First-principles data

With r2SCAN meta-GGA, we obtain for NaEuMo2O8 in I-4 a theoretical density of 5.29 g/cm3, a formation energy with respect to competing phases of -49 meV per atom and a cohesion energy of 5.58 eV per atom. With r2SCAN meta-GGA, we obtain for magnesium fluorozirconate in R-3 a calculated bandgap of 7.71 eV. Calculations on aluminium trifluoride in Pm-3m with DFT (PBE) yield an E_f of -3.52 eV per atom. Measurements on AlF3 (R-3c) find a formation enthalpy of -1511 kJ/mol (298.15 K, evaluated thermochemical table). With r2SCAN meta-GGA, we obtain for Sr3ScAlP4 in C2 a magnetic moment of 0.00 Bohr magnetons per atom. Calculations on Li4BaSrTe4 in P4/mmm with HSEsol yield a calculated bandgap of 1.89 eV. With r2SCAN+U, we obtain for Tl2MnCrCl6 in P2_1/c (remark: the magnetic order is undecided) a maximum magnetic moment on an individual atom of 4.43 Bohr magnetons, a magnetic polarization J of 0.41 T and a min(E_non-FM) − EFM of 0.0 meV per magnetic atom. Calculations on LuIrSi in Pnma with r2SCAN meta-GGA yield a mean atomic volume of 17.0 A^3/atom. In experiments on it, the volume is 16.97 Å³/atom (diffraction). Calculations on BaPbBr4 in P2_1/m with r2SCAN+rVV10 yield a mean atomic volume of 31.9 A^3/atom. Calculations on Ti3Zn2B5 in R-3m with DFT (PBE) yield a bulk modulus K of 162 GPa. Calculations on MnInAs in P4/nmm with DFT (PBE) yield a maximum magnetic moment on an individual atom of 3.19 Bohr magnetons, a magnetic polarization J of 0.00 T, an unsigned degree of spin polarisation at EF of 0.0 % and a min(E_non-FM) − EFM of -138 meV per magnetic atom. With r2SCAN+rVV10, we obtain for RbCrTi3O8 in Cm an E_f of -3.09 eV per atom. Calculations on Ra2CrWO6 in I4/mmm with r2SCAN+U+rVV10 yield a mean atomic volume of 13.4 A^3/atom. Calculations on MnF3 in R-3 with HSE06 hybrid DFT yield a band gap narrowing due to parallel spin alignment (HSE06) of -0.08 eV and an Eg (HSE06, FM) of 1.07 eV. With r2SCAN+rVV10, we obtain for KAgS in P6_3/mmc a theoretical density of 4.11 g/cm3, a formation energy with respect to competing phases of -19 meV per atom and a cohesion energy of 3.18 eV per atom. With r2SCAN meta-GGA, we obtain for palladium difluoride in Cmmm a maximum magnetic moment on an individual atom of 1.27 Bohr magnetons, a magnetic polarization J of 0.00 T and a min(E_non-FM) − EFM of -68.9 meV per magnetic atom. Calculations on Cs2CrBr4 in Cmce with DFT (PBE) yield a theoretical density of 3.94 g/cm3, a formation energy with respect to competing phases of 32 meV per atom and a cohesion energy of 2.93 eV per atom.